PET-OMat-S (machine-learned potential) run on Mg2MnWO6 [P21/c] finished: atomic volume = 11.2 A^3/atom
PET-MAD-S 1.6+D3(BJ) (machine-learned potential) run on C2H6O6 [P2_1/c], under an applied pressure of 1.5 GPa finished: atomic volume = 7.6 A^3/atom; vs experiment: C2H6O6 (P21/c) at ambient pressure: volume 8.71 Å³/atom (100 K, diffraction)